First-principles data

We ran r2SCAN on SrP (strontium phosphide) [C2/m, No. 12] and found that its volume is 31.4 A^3/atom. In the lab, SrP (P-62m) shows a volume of 28.14 Å³/atom (diffraction). When BiTeF [P6_3mc, No. 186] is calculated with LDA, the hole effective mass (harmonic mean over directions) is 0.364 m₀, the polycrystalline shear modulus in the Voigt-Reuss-Hill approximation is 8.94 GPa, the VRH-averaged elastic modulus E is 24.87 GPa, the stiffness matrix element C11 is 78.06 GPa and the stiffness matrix element C12 is 30.43 GPa.